First-principles data

According to r2SCAN, the (100) face of BaPt$_2$Zn$_4$ [No. 136] (3.9 Å thick layer) has an average nearest-neighbor distance of 2.554 Å, a distance between the top and bottom atomic planes of the slab of 4.001 Å and a closest atom–atom distance of 2.449 Å.
According to r²SCAN+SOC, the (001) face of ScAu$_4$ [No. 87] (4.0 Å thick layer) has a surface energy of 1.39 J/m².
At the HSE12 level, a neutral Sb vacancy (6-fold site) in BaPd$_6$Sb$_4$ [No. 187] (33-atom simulation cell) shows a DOS near E$_F$ (about ±0.4 eV) of 0.350 states/eV per atom.
According to PBEsol, a Ru substitutional on Fe in Co$_2$FeAl [No. 225] (1 in every 8 substituted) has an energy of substitution of 1.01 eV.
At the MACE-MPA-0 (machine-learned potential) level, a neutral O interstitial in Dion–Jacobson layered perovskite CsBiNb2O7 (44-atom cell, from the pure elements) shows a formation energy of 0.62 eV.
According to PBEsol, In substituting for Sr in SrSiO3 [Pm-3m] (1 in 8) has a calculated maximum gap around the Fermi energy of 1.877 eV and a calculated E$_{gap}$ (HOMO-LUMO) of 0.181 eV.
At the SOGGA level, Y$_2$Au$_3$Si [No. 25] shows a DOS near E$_F$ (about ±0.4 eV) of 0.475 states/eV per atom.
At the r2SCAN level, an Ag substitutional on Hg in ThHg$_3$ [No. 194] (1 in every 18 substituted) shows a unit-cell parameter a of 6.800 Å, a c-axis lattice parameter of 4.944 Å, a ⟨d$_{NN}$⟩ (dopant site, 12-fold coordination) of 3.235 Å and a volumetric strain based on volume per atom of -0.643 %.
According to HSE06, the (001) face of Hf$_2$Zr$_2$C$_3$ [No. 2] (5.6 Å thick layer) has a DOS near E$_F$ (about ±0.2 eV) of 0.480 states/eV per atom.
At the r²SCAN+D3(BJ)-ATM level, a neutral Ta vacancy (site 1 of 2) in Ti$_3$Ta$_2$Nb$_2$Ru$_7$ [No. 6] (28-atom cell, μ$_i$ = μ$_i$(pure element)) shows a formation energy of 2.35 eV.
At the HSE06 level, the (11-20) face of KBiSeTe [No. 160] (8.7 Å thick layer) shows a surface energy of 0.24 J/m².
According to EAM (force field), AuCu I has a volume per atom of 14.4 Å3/atom. When AuCu (P4/mmm) is measured, the volume is 14.39 Å³/atom (diffraction).
According to r2SCAN, the (100) face of KP [No. 19] (12.0 Å thick layer) has an EA of 2.40 eV.
According to LDA, neutral antisite Re on the Sc sublattice (next to 12 Re, 1 Sc and 3 U) in Sc$_3$URe$_8$ [No. 156] (36-atom cell, μ$_i$ = μ$_i$(pure element)) (remark: doubtful: it includes the strain energy of another functional's geometry) has a formation energy of 2.16 eV.
At the LDA level, an In substitutional on Ag in Zr$_2$Ag [No. 139] (20% In doping) shows a DOS near E$_F$ (about ±0.4 eV) of 0.897 states/eV per atom.
At the SevenNet-l3i5+D3(BJ) (machine-learned potential) level, a free-standing 2D crystal of SrO$_4$Cl$_2$ [No. 68] (1-layer) shows a cleavage energy of 0.38 J/m².